DFT results

As measured, bulk Lu (P63/mmc) has a band gap of 0 eV (a metal, no gap). According to PBE+SOC, the hexagonal close-packed Lu (0001) surface (16.4 Å film) has a computed energy band gap of 0.0 eV. According to PBEsol, a substitutional Al impurity at the Hg site (site 3 of 3) in ordered Sr1.5Ca1.5Hg2 (Amm2) (25% Al) has a DOS within ~0.4 eV of EF of 0.916 states/eV per atom. Experiment gives BaTiO3 (Amm2) a volume of 12.85 Å³/atom (diffraction). At the MACE-MPA-0 (machine-learned potential) level, orthorhombic BaTiO3 shows a mean atomic volume of 13 A^3/atom. According to PBE, a substitutional S impurity at the As site in GaAlNAs (P3m1) (11.1% S) has a DOS within ~0.4 eV of EF of 0.096 states/eV per atom. When YCo4B (P6/mmm) is measured, the saturation moment per atom is 0.443 μB. According to TPSS, YCo4B (P6/mmm) has a net spin moment of 0.6 μB/atom. According to MACE-MPA-0 (machine-learned potential), the Ta2O5 (010) surface (Cmmm) (6.5 Å film) has a surface formation energy of 0.7 J/m^2. According to RPBE, HfZrTiSe6 (R3) (remark: doubtful) has a DOS within ~0.2 eV of EF of 0.134 states/eV per atom. According to PBE, rock-salt LiCl (Fm-3m) (remark: doubtful) has a harmonic mean of the directional hole effective masses of 1.184 mₑ. According to LDA, a substitutional Cu impurity at the Co site (6-fold site) in Co9S8 (I4/mmm) (1 in 18) (remark: doubtful: it includes the strain energy of another functional's geometry) has a substitutional energy of 1.6 eV. According to LDA, a free-standing 2D crystal of ordered Hf0.5Ti0.5SSe (Pm) (1 layer) (remark: doubtful: it includes the strain energy of another functional's geometry) has a formation energy of -1.4 eV/atom. According to optB88-vdW, a sheet of TiS2 (P-3m1) (1 layer) has an ionization potential of 5.9 eV. At the MACE-MPA-0 (machine-learned potential) level, the B2 AlPt (110) surface (13.0 Å film) shows a surface formation energy of 0.8 J/m^2. According to r2SCAN, the SrTaNO2 (010) surface (Pmc21) (23.0 Å film) has an ionization potential of 5.7 eV. According to PBEsol, Ca4AsSbO (I4mm) has a minimum optical phonon frequency ω_min at the Γ point (imaginary modes negative) of 87.95 1/cm. At the rSCAN level, a neutral Sn antisite on the Al site in AlSnN2H (P-6m2) (30-atom cell) (remark: doubtful) shows a net μ_spin per cell of 0.187 μ_B and a maximum local spin moment of 0.037 μ_B. At the LDA level, eta-AuSn4 (Ccce) shows a DOS within ~0.2 eV of EF of 0.475 states/eV per atom. According to MACE-MPA-0 (machine-learned potential), the chalcopyrite CuInSe2 (110) surface (8.1 Å film) has a surface formation energy of 0.4 J/m^2. At the LDA level, the Cu2Ni3Sn2 (001) surface (C2/m) (14.5 Å film) shows a DOS within ~0.2 eV of EF of 0.654 states/eV per atom. According to PBE, the Fe3Si (111) surface (Pm-3m) (6.2 Å film) has a surface formation energy of 1.8 J/m^2. According to r2SCAN, a neutral C vacancy (site 2 of 4) in NbSi3C4 (R3m) (32-atom cell) (remark: doubtful: the average over energy may be far from the value at the Fermi level itself, and can even change the other way) has a DOS within ~0.4 eV of EF of 0.233 states/eV per atom. According to PET-OMat-S (machine-learned potential), a neutral Li antisite on the Ta site in ordered LiTa0.5Nb0.5O3 (R3) (40-atom cell, from the pure elements) has a formation energy of 12.2 eV. At the WC level, ordered In0.5Sc0.5N (Pmmn) shows a harmonic mean of the directional hole effective masses of 0.563 mₑ. According to PBEsol, the monoclinic Ag2Te (010) surface (6.6 Å film) has a surface formation energy of 0.3 J/m^2. According to PET-MAD-S 1.6 (machine-learned potential), a neutral Sb antisite on the Mg site (10-fold site) in Mg4AlSb (R-3m) (24-atom cell, from the pure elements) has a formation energy of 0.6 eV.